Computed values

We ran DFT-PBEsol on Zr2CN (P4/mmm, no. 123) (+1.5% uniaxial deformation along [100]) and found that its lattice constant c is 4.598 Å, its density is 7.003 g/cm³, its mean distance to the nearest neighbour is 2.299 Å, its shortest distance from Zr to its first shell of neighbours is 2.299 Å, its longest distance from Zr to its first shell of neighbours is 2.319 Å and its mean transverse strain is -0.332 %. We ran GFN1-xTB (tight binding) on In6ScBN8 (P-42m, no. 111) and found that its shear modulus (Hill average) is 35.39 GPa, its Young's modulus (Hill average) is 94.75 GPa, its elastic constant C11 is 136.8 GPa, its elastic constant C12 is 76.23 GPa, its elastic constant C13 is 79.07 GPa and its elastic constant C33 is 139.7 GPa. When SiGeO4 (Cmmm, no. 65) (+1.5% uniaxial deformation along [001]) is calculated with DFT-PBE, the lowest optical phonon at the zone centre (negative if imaginary) is 189.7 cm⁻¹ and the mean electronic relative permittivity is 3.993. When FePd (P4/mmm) at ambient pressure is measured, the ordered moment is 3.01 μB (for Fe, extrapolated from room temperature to 0 K, by neutron diffraction). We ran DFT-PBEsol on L10 FePd (at 1.5 GPa) and found that its density of states within about 0.2 eV of the Fermi level is 0.624 states/eV per atom, its mean Fermi velocity is 4.814 10⁵ m/s, its spin polarisation near the Fermi level is -56.72 % and its largest spin moment on one atom is 2.914 μB. We ran DFT-HSE06 on cubic perovskite YAlO3 (Pm-3m) (at 2.5 GPa) and found that its calculated band gap is 4.43 eV. We ran HSE06+D3(BJ) on La2TaSbO8 (Cm, no. 8) ((010) biaxial strain, ε = -1%) (remark: doubtful: it includes the strain energy of another functional's geometry) and found that its energy relative to the unstrained cell is -0.602 meV/atom. When the zirconium tungsten nitride ZrWN2 (R-3m, no. 166) is calculated with LDA (VWN), the calculated band gap is 0.00 eV. As measured, Ba2ZrTiO6 (alloy, Pm-3m) at ambient pressure has a band gap of 3.3 eV (diffuse reflectance). We ran DFT-HSE06 on the barium zirconium titanium oxide Ba2ZrTiO6 (Fm-3m, no. 225) (at 2.5 GPa) and found that its calculated band gap is 3.85 eV. When the platinum nickel germanide PtNiGe2 (Pmn2_1, no. 31) (+2% uniaxial deformation along [001]) is calculated with DFT-PBE, the lattice constant a is 3.630 Å, the lattice constant b is 5.539 Å, the lattice constant c is 6.185 Å, the density is 10.65 g/cm³, the mean distance to the nearest neighbour is 2.456 Å and the shortest distance from Ge to its first shell of neighbours is 2.441 Å. Experiment gives unstrained CdIn2O4 (Fd-3m) a volume of 13.75 Å³/atom (diffraction). We ran SevenNet-l3i5 (machine-learned potential) on spinel CdIn2O4 ((001) biaxial strain, ε = +0.8%) and found that its volume is 14.6 Å³ per atom. We ran DFT-PBEsol on the cobalt nickel silicide CoNiSi2 (P2_1, no. 4) and found that its shortest distance from Ni to its first shell of neighbours is 2.336 Å and its longest distance from Ni to its first shell of neighbours is 2.736 Å. We ran DFT-PBEsol on In2PSb (R3m, no. 160) (remark: without LO-TO splitting) and found that its top optical phonon is 304 cm⁻¹. When NiPS3 (C2/m, no. 12) ((001) biaxial strain, ε = -1%) is calculated with rev-vdW-DF2 (remark: doubtful), the mean electron mass is 1.07 electron masses. When the indium aluminum phosphide In2AlP3 (P-3m1, no. 164) is calculated with PET-OMat-S (machine-learned potential), the energy of formation is -0.08 eV per atom. When GaBP2 (P-4m2, no. 115) is calculated with MACE-MPA-0 (machine-learned potential) (remark: without LO-TO splitting), the top optical phonon is 492 cm⁻¹. We ran RPBE on Ga2S2Se (P-3m1, no. 164) (at 1 GPa) and found that its density of states within about 0.2 eV of the Fermi level is 0.396 states/eV per atom.